According to PBEsol, KYNb2O6 [I-42m] has a volume of 12.3 Å^3/atom.
According to r²SCAN, PdCN₂ [Cmcm] (fixed NiCN₂ cell) (remark: doubtful: a missing or small moment may come from starting with too little spin, or none) has a calculated bandgap energy of 0.00 eV.
At the LDA level, Mn₂Au₁₀AlIn [I4/mmm] (magnetic ordering: ferromagnetic) shows a density of states N(E) averaged over approximately EF ± 0.4 eV of 0.502 states/eV per atom, a spin polarization near EF of -38.41 % and a largest local magnetic moment (spin contribution) of 3.927 Bohr magnetons.
According to HSE06, RuTe₅ [Cmmm] (remark: doubtful: it includes the strain energy of another functional's geometry) has an enthalpy of formation of 0.01 eV atom⁻¹.
According to MACE-MPA-0 (machine-learned potential), Hf₄Ru₅Ga [P4/mmm] has a lowest zone-center optical phonon frequency (negative if imaginary) of 48.76 cm⁻¹.
According to PET-OMat-S (machine-learned potential), Ag₃Ir₂Co₅ [P3m1] has an enthalpy of formation of 0.21 eV atom⁻¹.
At the LDA level, L1₁-ordered PtCu (uniaxial [11-20] strain of -0.5%) shows a calculated bandgap energy of 0.00 eV.
At the r²SCAN level, Cd₂Sn₂STe₃ [P4mm] shows a reflectivity at 589 nm of 46.79 %, an index of refraction n for 193 nm light of 1.187 and an optical extinction coefficient at a wavelength of 193 nm of 1.949.
According to PBEsol, CsRbBr₂Cl₄ [R-3m] has an elastic constant C13 of 4.31 GPa, an elastic constant C33 of 34.78 GPa, an elastic constant C44 of 5.05 GPa, a νH of 0.292, a polycrystalline longitudinal sound velocity of 2.447 km/s and a vt (polycrystal) of 1.326 km/s.
According to HSE12s, FeAu₇ [I4/mmm] has a net magnetization of 0.00 Bohr magnetons per atom.
According to MACE-MPA-0 (machine-learned potential), wurtzite-stannite Ag₂HgSnSe₄ (uniaxial [001] strain of -1%) has an energy difference ΔE with respect to the unstrained lattice of 0.453 meV atom⁻¹ and an applied uniaxial stress (σ > 0 for tension) of -0.495 GPa.
According to LDA, VReFe₄ [F-43m] ((001) in-plane biaxial strain of -2%) has a net magnetization of 0.46 Bohr magnetons per atom.
According to rev-vdW-DF2, HgI [I4/mmm] (-3% biaxial strain in the (001) plane, other dimensions held) has an energy difference ΔE with respect to the unstrained lattice of 7.164 meV atom⁻¹ and a ⟨σ∥⟩ (tension positive) of -1.169 GPa.
According to MS1, TaNb [P4/mmm] has a density of states N(E) averaged over approximately EF ± 0.4 eV of 1.367 states/eV per atom and a total energy with respect to the Fd-3m-ordered phase of 0.556 meV atom⁻¹.
According to MACE-MPA-0 (machine-learned potential), InAl3P4 [Amm2] has a volume of 22.1 Å^3/atom.
At the rVV10 level, C₇H₆N₄Se [P-1] (remark: doubtful) shows a me* of 4.52 mₑ.
According to rev-vdW-DF2, Zr4S2Se5Te [P3m1] (+1.5% biaxial strain in the (0001) plane) has a volume of 25.5 Å^3/atom.
According to r²SCAN, Lu₅Ru₄In [P4/mmm] has a compression modulus of 107 GPa.
Measurements on CaCrF5 (C2/c) find a volume of 14.11 Å³/atom (diffraction). According to r²SCAN, CaCrF5 [Immm] has a volume of 14.5 Å^3/atom.
At the PET-MAD-S 1.6 (machine-learned potential) level, Ta7Co6 [R-3m] (at 1.5 GPa) shows a volume of 14.0 Å^3/atom.
At the r2SCAN+D3(BJ) level, C₁₀H₁₂N₂O₈S₂ [P-1] (under 2 GPa) (remark: without LO-TO splitting) shows a highest-frequency Γ mode without LO–TO splitting of 3302 cm⁻¹.
According to r²SCAN, tetragonal YNbO4 [I41/a] (-1% biaxial strain in the (001) plane) has a strong optical absorption onset E_onset at 10 μm⁻¹ of 4.812 eV, a reflectivity at 589 nm of 14.56 %, an index of refraction n for 589 nm light of 2.234, an optical extinction coefficient at a wavelength of 589 nm of 0.000, an index of refraction n for 193 nm light of 2.522 and an optical extinction coefficient at a wavelength of 193 nm of 0.829.
At the LDA level, WAu₃ [Pmmn] (remark: doubtful: it includes the strain energy of another functional's geometry) shows an enthalpy of formation of 0.45 eV atom⁻¹.
At the PBEsol+D3(BJ) level, LiKSO4 [I-4] shows an enthalpy of formation of -2.04 eV atom⁻¹.